Calculated properties

When thallium arsenic selenide (Tl3AsSe3) (R3m) is calculated with r2SCAN+rVV10, the ΔEf is -0.29 eV/atom.
We ran r2SCAN+rVV10 on Cd3HgSe4 (P-43m) and found that its net spin moment is 0.00 μB/atom.
We ran r2SCAN on the (001) surface plane of PtTaSi (Pnma) and found that its surface energy σ is 2.30 J m⁻².
We ran RPBE on the (001) surface plane of MnLaSi (P4/nmm) and found that its non-dissociative N2 adsorption energy with the RPBE functional is -0.30 eV.
We ran r2SCAN on ZrNiTe (P4/nmm) and found that its cell volume per atom is 21.9 Å³ per atom.
We ran r2SCAN on Al2Y2C3 (R-3m) and found that its mass per unit volume is 4.55 g/cm3, its energy relative to the most stable decomposition products is 59 meV atom⁻¹, its atomization energy per atom is 5.89 eV/atom and its Fermi-level density of states is 0.16 per eV per atom.
When Ni2Cs2C6O15 (R-3c) is calculated with r2SCAN+U (remark: the magnetic order is undecided), the net spin moment is 0.00 μB/atom.
When VSi2O6 (P-1) (element: O) is calculated with r2SCAN+U, the E_f(V_O) at the surface is 3.37 eV.
We ran r2SCAN on Hf5Ca3O3N5 (P4/mmm) and found that its ΔEf is -2.33 eV/atom.
When MgHgGeSiAsP3 (P1) is calculated with r2SCAN, the static dielectric constant for point-charge screening is 13.9.
We ran r2SCAN+rVV10 on the (0001) surface of Na2Th3Ge3 (P63/mcm) and found that its E_vac − EF is 2.64 eV.
We ran r2SCAN on Mn3Ta3N (I41md) and found that its cell volume per atom is 13.7 Å³ per atom.
We ran a calculation of effective masses (r2SCAN on HSE06's structure, without spin-orbit coupling) on Ga4SrO7 (C2/c) (remark: or more) and found that its hole effective mass in the heaviest direction is 50 m_e.
We ran r2SCAN on Nb3CuPb2O10 (I41/amd) and found that its mass per unit volume is 6.96 g/cm3 and its atomization energy per atom is 5.85 eV/atom.
We ran HSE06 on strontium yttrium tantalate (Sr2YTaO6) (P21/c) and found that its calculated minimum vertical gap between the valence and conduction bands is 5.53 eV and its calculated Eg^SOC is 5.46 eV. In experiments on it, the optical gap is 4.7 eV (at room temperature, from the onset of optical absorption) and the band gap is 4.7 eV (powder, diffuse reflectance).
We ran r2SCAN on a neutral vacancy on the iron sublattice in Pd6Fe2B (Fm-3m) and found that its total magnetic moment difference (cell with one vacancy minus perfect cell) is 4.17 μB.